DFT results

With PBE0, we obtain for H$_{4}$InNF$_{4}$ (space group I4/mcm) a computed minimum direct band gap of 6.755 eV.
In experiments on MoSSe (P3m1), the band gap is 1.96 eV (film, 1 layer, 13 K, scanning tunnelling spectroscopy). With HSE06@PBE, we obtain for MoSSe (space group P-6m2) a computed band gap of 1.2 eV.
Calculations on AlBN$_{2}$ (space group P3m1) (+1.2% axial strain in the [0001] direction) with PBEsol yield a computed band gap of 3.9 eV.
Calculations on GaBP$_{2}$ (space group P-4m2) (at 5 gigapascals) with PET-OMat-S (machine-learned potential) yield a volume of 15 Å^3/atom.
Calculations on L12-ordered NiPd$_{3}$ with EAM (force field) yield a volume of 14 Å^3/atom.
Experimentally, Si (Fd-3m) has a volume of 20.02 Å³/atom (diffraction). With PBEsol, we obtain for diamond cubic Si (space group Fd-3m) a volume of 20 Å^3/atom.
Calculations on TaCo2 (space group Fd-3m) (on the lattice of TaV2) with r2SCAN yield an electronic density of states near the Fermi level (within about 0.2 eV) of 1.306 states/eV per atom, a spin polarization near E$_{F}$ of -20.44 % and a maximum local spin moment of 1.852 μB.
When unstrained TiSi (Pnma) is measured, the band gap is 0 eV (metallic, no gap). With r2SCAN, we obtain for TiSi (space group Cmmm) (+1% biaxial strain in the (100) plane) a computed band gap of 0.0 eV.
Measurements on TaN (P6/mmm) find a volume of 11.28 Å³/atom (diffraction). Calculations on δ-TaN (space group Fm-3m) with SCAN yield a volume of 11 Å^3/atom.
Calculations on AlB$_{3}$N$_{4}$ (space group C2/m) with r2SCAN+D3(BJ) yield an E$_{form}$ of -1.1 eV/atom.
Calculations on ordered Ga$_{0.5}$Al$_{0.5}$P (space group R3m) ([0001]–[1-100] shear strain: +2.4%) with GLLB-SC yield a CBM effective mass of 0.29 m0.
With PBEsol, we obtain for Pt5CoSi2Ge (space group Pm) (-1% biaxial strain in the (001) plane) a computed band gap of 0.0 eV.
Calculations on ordered Hf$_{0.25}$Ti$_{0.75}$N (space group P4/mmm) (ε$_{biax}$ = -1% in the (001) plane) with SevenNet-0 (machine-learned potential) yield a volume of 10 Å^3/atom.
Calculations on GeSi3C3Sn (space group P3m1) with r2SCAN+rVV10 yield an E$_{form}$ of 0.3 eV/atom.
With PBE+D3(BJ), we obtain for BiAsSe2Te (space group R3m) a bulk modulus B$_{0}$ of 43 GPa.
With PBE, we obtain for MgSnSeTe (space group P4/mmm) (+1.5% axial strain in the [110] direction) a strain-induced change in total energy of 1.694 meV/atom and a tension-positive uniaxial stress of 1.399 GPa.